DFT results

cubic perovskite lanthanum gallate, 6 GPa | GW (G₀W₀@PBE) | calculated smallest direct gap: 4.821 eV [measured: LaGaO3 (Pnma) at ambient pressure: band gap 4.4 eV]
MgZnTe₂O₈ [P2] | DFT (PBE) | mean distance from the Te site to its 6 nearest neighbours: 1.976 Å
fcc cobalt | DFT (PBEsol) | magnetic moment: 1.6 μB/atom [measured: saturation moment per atom 1.7 μB (fcc, approximate value)]
WMo₆ [R3̄], -3% biaxial strain in (0001), no Poisson relaxation | DFT (PBEsol) | mean distance to the nearest neighbour: 2.640 Å | shortest distance from Mo to its first shell of neighbours: 2.639 Å | longest distance from Mo to its first shell of neighbours: 2.716 Å
In2CuSn [Fm-3m] | DFT (PBEsol) | formation energy: 0.2 eV/atom
MoW₃S₆Se₂ [Cm], uniaxial ε_[001] = +1.6%, ε⊥ = 0 | GFN1-xTB (tight binding) | hole mass (harmonic mean over directions): 1.195 m_e
HfZr₃Se₈ [C2/m], shear strain of +3.6% between the [100] and [010] directions | DFT (PBE) | mean distance to the nearest neighbour: 2.684 Å | shortest distance from Se to its first shell of neighbours: 2.643 Å | longest distance from Se to its first shell of neighbours: 3.147 Å
CdMg₃S₂Se₂ [P3m1], 8 GPa | DFT (PBE) | volume: 23 Å³/atom
Sr2RuNbO6 [I4/m] | DFT (PBEsol) | lattice constant a: 5.577 Å | lattice constant c: 7.947 Å | density: 6.250 g/cm³ | mean distance to the nearest neighbour: 2.111 Å | shortest distance from Ru to its first shell of neighbours: 1.996 Å | longest distance from Ru to its first shell of neighbours: 1.998 Å
In₃GaP₄ [P4̄3m], uniaxial strain ε = -3% along [110] | PBE+D3(BJ) | calculated band gap: 0.7 eV [measured: In0.75Ga0.25P (P63mc): band gap 1.6 eV (nanostructure, 10 K, photoluminescence assigned to band-to-band emission)]
orthorhombic PtSi [Pnma], +0.5% uniaxial strain along [100] | WC | density of states within about 0.2 eV of the Fermi level: 0.233 states/eV per atom
silicon dioxide [P1], -2.4% (001) biaxial strain | DFT (PBEsol) | volume: 17 Å³/atom [measured: unstrained SiO2 (P1): volume 14.74 Å³/atom (diffraction)]
PbZr₃O₄F₆ [Fm3̄m], +1.5% (001) biaxial strain | DFT (PBEsol) | volume: 12 Å³/atom
C₃Si₅ [R3m] | DFT (PBE) | volume: 12 Å³/atom
MoCoCdAl₉ [P6̄m2] | DFT (PBE) (remark: doubtful) | volume: 17 Å³/atom
MgRh [Pm3̄m], lattice fixed to that of MgAg | r2SCAN meta-GGA | mean distance to the nearest neighbour: 2.858 Å | mean distance from the Rh site to its 8 nearest neighbours: 2.858 Å
ZrSnS₂Se₂ [P3m1], uniaxial strain ε = +2% along [11̄00] | DFT-LDA (remark: doubtful: the gap is so narrow that the bands may be inverted) | hole mass (harmonic mean over directions): 0.474 m_e
MgZr2As3Cl [P4/mmm] | DFT (PBEsol) (remark: without LO-TO splitting) | highest zone-center phonon: 268 cm-1
Sm2Co3Zn9 [Cmcm] | DFT (PBE) | volume: 16 Å³/atom
MgZnSi₂N₄ [Pc], 5 GPa | HSE06@PBE | calculated smallest direct gap: 5.775 eV
Pb₂HfTiO₆ [Fm3̄m] | LDA+U | hole mass (harmonic mean over directions): 0.446 m_e
sodium antimonide [Pmm2] | r2SCAN meta-GGA | longest distance from Na to its first shell of neighbours: 3.750 Å
TiReTe₄ [P6̄m2], 0.5 GPa | DFT-LDA | density of states within about 0.2 eV of the Fermi level: 0.713 states/eV per atom | largest spin moment on one atom: 0.002 μB
Fe₄CoNi₃ [I4/mmm], uniaxial ε_[001] = +3%, ε⊥ = 0 | MEAM (force field) | energy relative to the unstrained cell: 9.022 meV/atom | uniaxial stress, positive in tension: 8.176 GPa
Ga₃P₂As [Imm2] | PBEsol+D3 | formation energy: -0.4 eV/atom
beta-tungsten monoboride [Cmcm] | DFT (PBEsol) | lattice constant a: 3.153 Å | lattice constant b: 8.452 Å | lattice constant c: 3.082 Å | density: 15.74 g/cm³ | mean distance to the nearest neighbour: 2.086 Å [measured: a = 3.19 Å (oC8, on the paper's own axes), density 16 g/cm³ (β)]
Hf₄ZrS₂Se₈ [P3̄m1] | PBE+D3(BJ) | volume: 24 Å³/atom
CdMn₂Te₃ [P3̄m1] | RPBE | magnetic moment: 0.0 μB/atom
BST50 [P4/mmm], uniaxial strain ε = +1.5% along [001] | rigid-ion Morse (force field) | energy relative to the unstrained cell: 1.220 meV/atom | uniaxial stress, positive in tension: 2.079 GPa
MnFe [P4/mmm], uniaxial strain ε = +1.6% along [001] | MACE-MPA-0 (machine-learned potential) | lowest optical phonon at the zone centre (negative if imaginary): 79.00 cm⁻¹
Sn₂SiGeO₈ [Pmmm] | DFT (PBEsol) | volume: 11 Å³/atom
TaInSe₂ [P6̄m2], shear strain of +4.5% between the [0001] and [11̄00] directions | MACE-MPA-0 (machine-learned potential) | energy relative to the unstrained cell: 1.525 meV/atom | shear stress: 0.438 GPa